First-principles data

formula; space group; system; functional; remark; result; measured
In2GaP2Sb; I-4m2; at 0.5 GPa; HSE06; -; theoretical lowest direct band-gap energy E_dir 0.824 eV; -
Lu2O2S; P6_3/mmc; -; TASK; -; theoretical lowest direct band-gap energy E_dir 4.485 eV; Lu2O2S (P-3m1): optical gap = 4.48 eV (at an unstated temperature, by diffuse reflectance, on a powder)
CdZn4Te5; R3m; -; revPBE0+SOC; -; theoretical lowest direct band-gap energy E_dir 2.333 eV; -
Tl2PdO2; Cmc2_1; -; PBEsol; doubtful: the gap is so narrow that the bands may be crossed or inverted; theoretical lowest direct band-gap energy E_dir 0.744 eV; -
Na3In3SeS5; P31m; at 2 gigapascals; GW (G0W0 from HSE06); -; theoretical lowest direct band-gap energy E_dir 3.531 eV; -
GeSiCSn; Cc; -; HISS; -; theoretical lowest direct band-gap energy E_dir 0.751 eV; -
NaLiZnS2; P3m1; -; TPSS; -; theoretical lowest direct band-gap energy E_dir 2.115 eV; NaLiZnS2 (alloy, P-3m1): band gap = 3.41 eV (UV-Vis transmission)
MgCa2F6; P-31m; under uniaxial strain of -1.5% in the [0001] direction; N12-SX; -; theoretical lowest direct band-gap energy E_dir 9.222 eV; -
NaLiNb2S4; P-3m1; -; HSE06; -; theoretical lowest direct band-gap energy E_dir 1.926 eV; -
Cu2CdSiSe3Te; Cm; -; CAM-B3LYP; -; theoretical lowest direct band-gap energy E_dir 3.923 eV; -
Pb2Hg2ZnS5; I-4m2; on the lattice of Cd2Hg2ZnS5; PBE0; -; theoretical lowest direct band-gap energy E_dir 2.263 eV; -
Ba2MgF6; I4/mmm; -; B1WC; -; theoretical lowest direct band-gap energy E_dir 8.686 eV; -
CsScS2; P6_3/mmc; at 1.5 gigapascals; DD-r2SCANH; -; theoretical lowest direct band-gap energy E_dir 4.176 eV; -
CsYIn2I4Br2; P1; under uniaxial strain of +1% in the [001] direction; LDA; doubtful: it relaxed to a cell whose proportions differ from the given one's by over 8%; theoretical lowest direct band-gap energy E_dir 2.370 eV; -
Li2PtO3; C2/m; -; r2SCAN+D3(BJ); -; theoretical lowest direct band-gap energy E_dir 2.466 eV; band gap = 2.3 eV (UV-visible reflectance)
AuBC4N4; P-43m; -; HSE06; -; theoretical lowest direct band-gap energy E_dir 5.473 eV; -
Na4ZnAs2; R-3m; -; r2SCAN; -; theoretical lowest direct band-gap energy E_dir 1.165 eV; -
Cs4TlBr5; I4; biaxial ε∥ = +0.5%, (001) plane; DD-r2SCANH+SOC; -; theoretical lowest direct band-gap energy E_dir 6.079 eV; -
Zn2STe; P-4m2; -; HSE06; -; theoretical lowest direct band-gap energy E_dir 1.933 eV; -
Mg3HgO4; C2/m; -; DD-r2SCANH; -; theoretical lowest direct band-gap energy E_dir 3.427 eV; -
Sc3In2GaN6; P3m1; -; PBEsol; -; theoretical lowest direct band-gap energy E_dir 1.271 eV; -
Ti3GeO8; Pmmm; on the lattice of Sn3GeO8; GW (G0W0 from r2SCAN); -; theoretical lowest direct band-gap energy E_dir 2.192 eV; -
wurtzite BAs; P63mc; -4.5% uniaxial strain along [0001]; GFN1-xTB (tight binding); -; theoretical lowest direct band-gap energy E_dir 2.321 eV; unstrained BAs (zinc blende, F-43m): smallest direct gap = 4.12 eV (300 K, spectroscopic ellipsometry)
CaLaZnTaO6; Cm; -; HISS+SOC; -; "theoretical lowest direct band-gap energy E_dir 6.478 eV; hole eff. mass (directional harmonic avg.) 0.714 m_e; Hill-averaged shear modulus GH 63.75 GPa; Hill-averaged Young's modulus 169.3 GPa; ν_VRH 0.328; polycrystalline longitudinal sound velocity 5.963 km s⁻¹"; -